We ran r2SCAN meta-GGA on ZnS (P3m1) (remark: without LO-TO splitting) and found that its top zone-centre optical mode is 343 1/cm. In experiments on ZnS (F-43m), the highest zone-centre phonon is 277 cm⁻¹ (Raman scattering at room temperature). When pyrochlore Lu2Sn2O7 is calculated with r2SCAN meta-GGA (remark: without LO-TO splitting), the top zone-centre optical mode is 764 1/cm.